Formula  Symmetry  measured  Method  Volume [Å³ per atom]
tetragonal PbTiO3  #99  volume = 12.67 Å³/atom (158 K, diffraction)  r²SCAN+rVV10  13
RuB  P-6m2  -  r²SCAN  10
TiTa2  #164  -  r²SCAN  18
CaCl2-type CaBr2  Pnnm  volume = 32.74 Å³/atom (diffraction)  rev-vdW-DF2  32